DFT results

crystal & space group & system & experimental value & method & remark & result \\
\hline
nickelphosphide (Ni$_{3}$P) & - & - & formation enthalpy -0.568 eV/atom (298 K) & BLYP & - & formation energy -0.3 eV per atom \\
BN & F-43m & - & volume 5.91 Å³/atom (diffraction) & DFT-PBE & - & volume 6 Å³ per atom \\
Nb$_{2}$CAs MAX phase & P6$_{3}$/mmc, No. 194 & - & - & r2SCAN+D3 & - & elastic constant C33 384 GPa; elastic constant C44 180 GPa; elastic constant C66 119 GPa \\
MgGa$_{2}$S$_{4}$ & C2/c, No. 15 & - & - & r2SCAN+D3 & - & static dielectric constant 9 \\
D8m Mo$_{5}$Si$_{3}$ & - & - & formation enthalpy -67 kcal/mol, or -0.363 eV/atom (tetragonal T1, 298 K) & RPBE & - & formation energy -0.4 eV per atom \\
Fe$_{3}$Si & Fm$\bar{3}$m, No. 225 & - & saturation moment per atom 1.2 μB (saturation magnetization) & DFT-PBEsol & - & net magnetic moment 1.2 μB per atom \\
α-CoI$_{2}$ & - & - & - & r2SCANh & - & volume 33 Å³ per atom \\
A15 V$_{3}$Sn & - & - & volume 15.35 Å³/atom (diffraction) & DFT (LDA) & - & volume 14 Å³ per atom \\
MAX-phase Cr$_{2}$AlC & - & - & - & revTPSS & - & spin moment of Cr 0.68 μB; spin moment of C 0.03 μB \\
KBO2 & R-3c & - & a = 12.77, c = 7.35 Å & rev-vdW-DF2 & - & lattice constant a 12.795 Å; lattice constant c 7.168 Å \\
CrVO4-type InVO$_{4}$ & - & - & volume 13.53 Å³/atom (diffraction) & DFT (r2SCAN) & - & volume 14 Å³ per atom \\
brucite (Mg(OH)$_{2}$) & - & - & static permittivity 8.9 (brucite) & DFT (LDA) & - & static dielectric constant 10 \\
ilmenite FeTiO$_{3}$ & - & - & ordered moment 4 μB (ilmenite, for Fe) & BEEF-vdW & - & spin moment of Fe 3.37 μB \\
CdI2-type MnI$_{2}$ & - & - & ordered moment 4.6 μB (hexagonal, for Mn, neutron diffraction) & vdW-DF2 & - & spin moment of Mn 4.45 μB \\
Ba2YGaTe5 & Cmc21 & - & band gap 1.08 eV (powder, diffuse reflectance) & hybrid DFT (HSE06) & - & calculated least direct gap 1.17 eV \\
ZrSiS & P4/nmm, No. 129 & - & volume 16.95 Å³/atom (diffraction) & PBE0 & - & volume 17 Å³ per atom \\
Ba3MgTa2O9 & P-3m1 & - & - & BLYP & of the electrons alone, at long wavelengths & refractive index 2.11; birefringence 0.0289 \\
Eu3In2P4 & Pnnm & - & - & r2SCAN+rVV10 & - & spin moment of Eu 6.80 μB \\
K3B6O10Cl & R3m & on the r2SCAN structure & - & B3LYP & - & calculated band gap 7.2 eV \\
Zr$_{2}$SnC MAX phase & P6$_{3}$/mmc, No. 194 & - & - & vdW-DF3-opt2 & - & volume 18 Å³ per atom \\
Tl$_{2}$Te & C2/c, No. 15 & - & volume 32.68 Å³/atom (293 K, diffraction) & LAK & - & volume 40 Å³ per atom \\
fluorite TbO2 & Fm-3m & 4f electrons in the valence & optical gap 2.0 eV (for charge transfer from O 2p to Tb 4f, at an unstated temperature, by diffuse reflectance) & r2SCAN0 & - & calculated band gap 3.4 eV \\
SrZrO$_{3}$ & Pnma, No. 62 & - & volume 13.79 Å³/atom (diffraction) & DFT (r2SCAN) & - & volume 14 Å³ per atom \\
2H-MoSe$_{2}$ & P6$_{3}$/mmc, No. 194 & - & C33 54.9 GPa (femtosecond pump-probe), C44 17.75 GPa (Raman spectroscopy), C66 71 GPa (single crystal, micro-Brillouin light scattering) & PBE+U & - & elastic constant C33 1.8 GPa; elastic constant C44 0.8 GPa; elastic constant C66 50.9 GPa \\
Cs$_{2}$PdSe$_{8}$ & I4$_{1}$/acd, No. 142 & - & - & r2SCANh & - & formation energy -0.6 eV per atom \\
Ba3Sr2Ti5O15 & C2/m & - & Ba0.6Sr0.4TiO3 (alloy, Pm-3m): refractive index 2.25 (film, at 800 nm, Mn-doped) & DFT (r2SCAN) & of the electrons alone, at long wavelengths & refractive index 2.43; birefringence 0.00264 \\
monoclinic NaSbS$_{2}$ & C2/c, No. 15 & at the r²SCAN equilibrium geometry & NaSbS2 (alloy, Fm-3m): smallest direct gap 2.0 eV (film, optical absorption) & an optimally tuned hybrid with spin-orbit coupling & - & calculated least direct gap 1.77 eV \\
α-Mg$_{3}$Sb$_{2}$ & - & - & a = 4.582, c = 7.243 Å (α, La2O3 type) & MS2 & - & lattice constant a 4.558 Å; lattice constant c 7.211 Å \\
eulytine (Bi$_{4}$Si$_{3}$O$_{12}$) & - & - & - & vdW-DF-cx & - & elastic constant C33 146 GPa; elastic constant C44 50.5 GPa; elastic constant C66 50.5 GPa \\
Heusler-type Mn$_{3}$Si & - & - & a = 5.722 Å (BiF3 type, superstructure cell) & B3LYP & - & lattice constant a 6.176 Å \\
TlPbI3 & Cmcm & - & - & optB86b-vdW & - & formation energy -0.6 eV per atom \\
Ce$_{15}$B$_{8}$N$_{25}$ & R$\bar{3}$c, No. 167 & - & - & DFT-PBEsol & - & formation energy -1.5 eV per atom \\